With HSE12, we obtain for Ag4CuIn (space group Cm) a density of states within about 0.4 eV of the Fermi energy of 0.219 states/eV per atom. Calculations on UMoC2 (space group Pnma) with LDA+SOC yield a density of states within about 0.4 eV of the Fermi energy of 0.994 states/eV per atom. With rVV10, we obtain for Sn3S4Se2 (space group P3m1) a formation energy of -0.41 eV atom⁻¹. Calculations on Ti4Fe2As3 (space group Amm2) with SOGGA yield a magnetic moment per atom of 0.30 μ_B/atom. With DFT-r2SCAN, we obtain for Al_{i}× in SrAl2As2 (space group R-3m) (35-atom cell) a largest atomic shift in the host crystal of 0.119 Å. With DFT-r2SCAN, we obtain for Ti3Fe4P4 (space group Immm) a lattice constant a of 3.550 Å, a b of 6.330 Å and a c-axis lattice parameter of 11.71 Å. Calculations on the (10-10) surface of Rh3Sn (space group P63/mmc) (4.8 Å film) with DFT (LDA) (remark: doubtful: it includes the strain energy of another functional's geometry) yield a γ_surf of 1.79 J m⁻². Calculations on Sc4Ag2ZnGa (space group R-3m) with DFT-PBEsol yield a compression modulus of 89 GPa. Calculations on alumina (Al2O3) (space group Pm) with evGW0@r²SCAN yield a calculated largest spacing between adjacent energy levels near the Fermi level of 7.576 eV and a calculated energy gap between occupied and unoccupied states of 7.576 eV. Measurements on Al2O3 (R-3c) find a band gap of 8.8 eV. With DFT-PBEsol, we obtain for the (110) surface of Sc3CoZn2 (space group P4/mmm) (9.0 Å film) a work function of 3.72 eV. Calculations on Mg3Y3AgCuZn (space group P3) with DFT-HSE06 yield a density of states within about 0.4 eV of the Fermi energy of 0.683 states/eV per atom. Calculations on P_{Bi} in rhombohedral BiAlO3 (1 in 8) with DFT-PBEsol yield an energy of substitution of 0.11 eV. Calculations on the (11-20) surface of MgZn4S3Te2 (space group R3m) (8.0 Å film) with DFT-r2SCAN yield a conduction band minimum below the vacuum level of 3.29 eV. With r²SCAN+D3(BJ), we obtain for V_{In}× in Nb3In (space group P4/mmm) (32-atom cell, Nb-rich) an E_form of 2.69 eV. With DFT (LDA), we obtain for Mn_{Fe} (next to 9 Ni and 3 Pd) in Fe3CoPd2Ni6 (space group Pm) (1 in 6) a density of states within about 0.4 eV of the Fermi energy of 0.866 states/eV per atom, a spin polarization near the Fermi level of -46.84 %, a net magnetic moment of the simulation cell (spin only) of 29.68 μB and a maximum atom-resolved spin moment of 3.392 μB. With DFT-PBEsol, we obtain for Zr2AlSi2 (space group C2/c) a mean atomic volume of 16.7 Å^3/atom. Calculations on a (100) film of Pd8Au3 (about 8 Å thick ({510} on the underlying cubic axes), with Ni for the outermost Pd) with DFT-HSE06 yield a calculated band gap E_g of 0.00 eV. With SOGGA, we obtain for the (100) surface of Au2Al (space group Pnma) (6.8 Å film) (remark: doubtful: it includes the strain energy of another functional's geometry) a γ_surf of 1.50 J m⁻². Calculations on ordered Ga0.75Al0.25P0.625Sb0.375 (space group R3m) with DFT-HSE06 yield a formation energy of -0.35 eV atom⁻¹. Calculations on the (11-20) surface of ZrNbCGe (space group P-3m1) (8.1 Å film) with rev-vdW-DF2 (remark: doubtful: it includes the strain energy of another functional's geometry) yield a γ_surf of 2.40 J m⁻². With DFT-r2SCAN, we obtain for V_{Mg}× in ordered Mg0.25Hg0.75Te (space group Pmn21) (32-atom cell) an average outward displacement of the defect's nearest neighbors of -0.238 Å and a largest atomic shift in the host crystal of 0.271 Å. Calculations on Se_{Si} in zinc silicate (Zn2SiO4) (space group I-42d) (1 in 6) with mBEEF yield a calculated largest spacing between adjacent energy levels near the Fermi level of 2.280 eV and a calculated energy gap between occupied and unoccupied states of 2.280 eV. As measured, undoped Zn2SiO4 (willemite, R-3) has a band gap of 5.4 eV. Calculations on a neutral Al-on-In antisite (next to 4 As) in In3AlAs3Sb (space group Pm) (32-atom cell) with DFT-HSE06 yield a calculated largest spacing between adjacent energy levels near the Fermi level of 0.640 eV and a calculated energy gap between occupied and unoccupied states of 0.640 eV. With revM06, we obtain for tetragonal barium titanate a calculated largest spacing between adjacent energy levels near the Fermi level of 5.354 eV and a calculated energy gap between occupied and unoccupied states of 5.354 eV. Measurements on it find a band gap of 3.2 eV.